First-principles data

Cr3Si in Pm-3n by PET-OMat-S (machine-learned potential) => mean atomic volume 11.5 Å³ per atom [observed: volume = 11.81 Å³/atom (diffraction)]
TeO3 in R-3c, +1.5% uniaxial strain along [0001] by DFT (PBEsol) => mean atomic volume 11.7 Å³ per atom [observed: unstrained TeO3 (R-3c): volume = 11.27 Å³/atom (diffraction)]
HfMn₃Nb₂ in P4/mmm, no. 123 by DFT-LDA => mean atomic volume 13.9 Å³ per atom
ordered Na₀.₅K₀.₅Se₀.₅S₀.₅ in P3m1, no. 156 by DFT (PBEsol) => mean atomic volume 27.8 Å³ per atom
N₄Nb₂RuTi in P-3m1, no. 164 by HSE06 hybrid DFT => mean atomic volume 10.2 Å³ per atom
Ag₂BeS₄Ti in I-42m, no. 121, uniaxial strain ε = -2% along [100] by r2SCAN meta-GGA => mean atomic volume 20.1 Å³ per atom
ordered AlP₀.₄As₀.₄Sb₀.₂ in I-4m2, no. 119 by GFN1-xTB (tight binding) => mean atomic volume 22.1 Å³ per atom
InAlPAs in Cc by DFT (PBEsol) => mean atomic volume 23.9 Å³ per atom
Mg2Cd3S4Se in R3m, +0.75% biaxial strain in the (10-10) plane by HSE06 hybrid DFT => mean atomic volume 25.2 Å³ per atom
Au₂V₃ in I4/mmm, no. 139 by PET-OMat-S (machine-learned potential) => mean atomic volume 15.2 Å³ per atom
ordered W₀.₅Mo₀.₅Si₁.₇₅Ge₀.₂₅ in I4mm, no. 107 by HSEsol => mean atomic volume 13.3 Å³ per atom
Al₂As₄Ga₃InP₂ in P1, no. 1 by DFT (PBEsol) => mean atomic volume 22.7 Å³ per atom
ordered Cd₀.₇₅Zn₀.₂₅S₀.₅Te₀.₅ in R3m, no. 160 by BEEF-vdW => mean atomic volume 30.0 Å³ per atom
Mg5Ag3 in Cmmm by DFT (PBEsol) => mean atomic volume 18.5 Å³ per atom
Cu₂MgS₄Sb in I-42m, no. 121 by r2SCAN meta-GGA => mean atomic volume 21.3 Å³ per atom
CdPb₄S₅ in I4, no. 79 by r2SCAN meta-GGA => mean atomic volume 25.5 Å³ per atom